Computed values

1. AlBP₂ (P3m1), +2% uniaxial strain along [11-20], other dimensions held: PBEsol calculated energy band gap 0.24 eV
2. Au₃Ga₃SSe₅ (Cm): HSE06+D3(BJ) calculated energy band gap 0.00 eV
3. LaMo₂B₂N (I4/mmm): HSE06 calculated energy band gap 0.00 eV
4. W (Im-3m), -0.5% uniaxial strain along [111]: HSE06 calculated energy band gap 0.00 eV; vs expt.: unstrained W (Im-3m): band gap = 0 eV (a metal, no gap)
5. MgZn₃Se₂Te₂ (P3m1), -3.6% biaxial strain in the (0001) plane, other dimensions held: vdW-DF2 calculated energy band gap 0.36 eV
6. Pd₄AgAl₅ (P4/mmm): OFR2 calculated energy band gap 0.00 eV
7. Ti₆N (Cmmm): r2SCAN calculated energy band gap 0.00 eV
8. MoAs₂ (C2/m), -1.6% biaxial strain in the (001) plane: HSE06 calculated energy band gap 0.00 eV; vs expt.: unstrained MoAs2 (C2/m): band gap = 0 eV (a metal, no gap)
9. Hg₄SSeTe₂ (P3m1): OFR2 calculated energy band gap 0.00 eV
10. Ti₃Ir₂Si₃ (P6̄2m): HSE06 calculated energy band gap 0.00 eV
11. KHI₂ (I4/mcm), +3% biaxial strain in the (001) plane, other dimensions held: HSE06 calculated energy band gap 4.57 eV
12. NbRh₂Cu (Fm3̄m): LDA calculated energy band gap 0.00 eV
13. RbScC₂O₆ (R3̄): HSE06 calculated energy band gap 5.42 eV
14. InAl7As5P3 (R3m): LDA calculated energy band gap 0.72 eV
15. CdSc₂O₄ (P4̄2m), on the lattice of CdGa2O4: MS2 calculated energy band gap 2.92 eV
16. Sr2ZnAl6 (C2/m): r2SCAN calculated energy band gap 0.00 eV